{"compound": "zincblende CdTe", "system": "biaxial ε_∥ = +1.5%, (001) plane", "method": "GGA-PBEsol", "Poisson's ratio (Hill average)": 0.341, "longitudinal speed of sound in a polycrystal [km/s]": 3.196, "transverse speed of sound in a polycrystal [km/s]": 1.568, "elastic Debye temperature [K]": 160.8, "expt.": "unstrained CdTe (F-43m): Poisson's ratio 0.4, Debye temperature 158 K (from elastic constants, from measured elastic constants); unstrained CdTe (zincblende, F-43m): longitudinal speed of sound 3.35 km/s, transverse speed of sound 1.7 km/s (300 K)"}